Computed values

crystal; symmetry; method; computed bandgap energy [eV]; experiment
GaO6Si2; #2; r2SCAN+rVV10; 3.35; -
Ag2SeSnTe3Zn; #8; HSE06; 0.39; -
B6O13Zn4; #217; HSE06; 5.48; band gap = 5.82 eV (powder, absorption spectroscopy)
Mg5VN5 (magnesium vanadium nitride); #57; HSE06; 3.03; -